DFT results

formula; space group; system; experiment; method; remark; result
tetragonal SnCSi6; P-42m; +1.5% [001] uniaxial strain; -; GFN1-xTB (tight binding); -; computed band gap E_g 0.00 eV
tetragonal LaYAl2O6; I-42m; (001) plane strained biaxially by -3%; -; PBE; -; volume per atom 10.4 Å3/atom
α-anhydrous magnesium chloride; R-3m; P = 4 GPa; MgCl2 (R-3m) at ambient pressure: volume 21.88 Å³/atom (diffraction); LDA; -; volume per atom 18.7 Å3/atom
BiSbTe3; -; nanosheet; -; PBE+D3(BJ); -; computed E_g (direct) 1.051 eV
rhombohedral ordered GeS1.5Te0.5; R-3m; -; -; PBE; -; volume per atom 22.7 Å3/atom
Mg7V; I4/mmm; +1.2% biaxial strain in the (110) plane; -; LAK; -; "D(E) averaged from about 0.4 eV below to about 0.4 eV above E_F 0.443 states/eV per atom; max. atomic spin moment m_s 2.783 Bohr magnetons"
rhombohedral Cd3SSe2; R3; +3% biaxial strain in (0001), no Poisson relaxation; -; r²SCAN; -; m_e* 0.11 m_0
Zr4SeTe7; P3m1; -; -; rev-vdW-DF2; -; volume per atom 29.8 Å3/atom
RuNi3Si8; P4/mmm; -; -; WC; doubtful: it includes the strain energy of another functional's geometry; E_form -0.43 eV/atom
monoclinic Zr2Ti2Hf3Si5; C2; -; -; PBE; -; D(E) averaged from about 0.4 eV below to about 0.4 eV above E_F 0.707 states/eV per atom
monoclinic CdAl2Se2Te2; C2; (001) plane strained biaxially by +3%; -; PBEsol; -; "hole effective mass m_h* harmonically averaged over directions 0.320 m_0; energy difference ΔE with respect to the unstrained lattice 10.49 meV per atom; half-trace of the in-plane stress tensor (compression negative) 1.949 GPa"
orthorhombic SnCSi2O8; Cmmm; -; -; r²SCAN; -; frequency of the lowest Γ-point optical mode (negative values denote imaginary frequencies) -544.9 cm-1